According to DFT-PBEsol, AgSnSb (Ima2) (remark: doubtful: the k-mesh, or the interpolation on it, may be too coarse) has a density of states within about 0.4 eV of the Fermi level of 0.432 states/eV per atom and a highest zone-centre vibration of the computed cell of 156.4 cm⁻¹.
At the DFT (r2SCAN) level, Cu2CdSnSeTe3 (Cm) (+1.5% uniaxial strain along [010]) shows a volume of 28.9 Å³/atom.
According to hybrid DFT (HSE06), Y2C3N6 (C2/m) has a volume of 12.7 Å³/atom.
At the DFT-PBEsol level, Ta4GaZnC2 (P-6m2) shows a resistivity at 300 K of 27.6 μΩ cm.
According to WC, Zr2CuAs4 (P-4m2) (+1.5% biaxial strain in the (001) plane) has a calculated band gap of 0.00 eV.
According to hybrid DFT (HSE06), TiMoSi4C6 (Pmm2) has a volume of 11.1 Å³/atom.
According to DFT (r2SCAN), NbNi4Ga (C2/m) (-1% biaxial strain in the (010) plane) has a lattice constant a of 8.188 Å, a lattice constant b of 3.499 Å, a lattice constant c of 5.356 Å, a density of 9.092 g/cm³, a mean distance to the nearest neighbour of 2.536 Å and a shortest distance from Ni to its first shell of neighbours of 2.530 Å.
At the r2SCAN+rVV10 level, Zr2TiSe3Te3 (P3m1) shows a formation energy of -1.24 eV/atom.
At the HISS+SOC level, W3SiGe5 (C2) shows a volume of 14.4 Å³/atom.
At the DFT (LDA) level, B5P2AsBi2 (C2) (at 5 GPa) shows a calculated band gap of 0.98 eV.
According to DFT (r2SCAN), TiRhAs (F-43m) (-1% uniaxial strain along [111]) has a volume of 16.7 Å³/atom. Experimentally, unstrained TiRhAs (Pnma) has a volume of 14.88 Å³/atom (diffraction).
At the BEEF-vdW level, Pb2BiNbO6 (P4/mmm) shows a density of states within about 0.2 eV of the Fermi level of 0.173 states/eV per atom.